{"compound": "SnMgO₂", "space_group": "#99", "system": "2 GPa", "method": "r2SCAN+D3(BJ)", "average volume per atom [Å3/atom]": 16}
{"compound": "low cristobalite (silicon(IV) oxide)", "system": "-1% [001] uniaxial strain", "method": "Tersoff (force field)", "remark": "without LO-TO splitting", "maximum zone-center phonon frequency (no LO-TO splitting) [cm^-1]": 1233, "measured": "unstrained SiO2 (P41212): highest zone-centre phonon 1196 cm⁻¹ (powder, infrared spectroscopy)"}
{"compound": "SnSrCO", "space_group": "#156", "method": "PBE", "computed Eg (direct) [eV]": 0.741}
{"compound": "ZnMgSSe", "space_group": "#156", "method": "SevenNet-0 (machine-learned potential)", "average volume per atom [Å3/atom]": 23}
{"compound": "lanthanum orthoniobate", "space_group": "#88", "system": "(001) in-plane biaxial strain of -0.75%", "method": "PBE", "average volume per atom [Å3/atom]": 14, "measured": "unstrained LaNbO4 (C2/c): volume 13.95 Å³/atom (diffraction)"}
{"compound": "Sc₂SbAsSe₃Te₃", "system": "free-standing 2D crystal", "method": "PBEsol", "remark": "doubtful", "VBM depth below vacuum [eV]": 5.1}
{"compound": "Sb2Pb2O7", "space_group": "Fd-3m", "method": "r2SCAN", "a-axis length [angstrom]": 10.72, "D_calc [g/cm^3]": 8.310, "mean distance to the closest neighbouring atom [angstrom]": 2.102, "measured": "a = 10.4 Å (cubic E8_1)"}
{"compound": "Bi₂AlIn", "space_group": "#156", "method": "PBE", "lowest optical-branch frequency at the BZ center (negative for an imaginary mode) [cm^-1]": 24.07}
{"compound": "BaSrCaMgSi2O8", "space_group": "P3m1", "method": "rigid-ion Morse (force field)", "average volume per atom [Å3/atom]": 13}
{"compound": "VTaO₅", "space_group": "#25", "system": "strained +4.5% in shear between [010] and [001]", "method": "PBE", "computed Eg (direct) [eV]": 1.171}
{"compound": "NiKCsF₆", "space_group": "#216", "method": "PBEsol", "D_calc [g/cm^3]": 3.656, "mean distance to the closest neighbouring atom [angstrom]": 2.068, "a-axis length [angstrom]": 8.556, "K-site bond length averaged over the 12 nearest neighbours [angstrom]": 3.045}
{"compound": "NbNa₂PO₆", "space_group": "#155", "method": "revPBE", "computed electronic band gap [eV]": 2.2}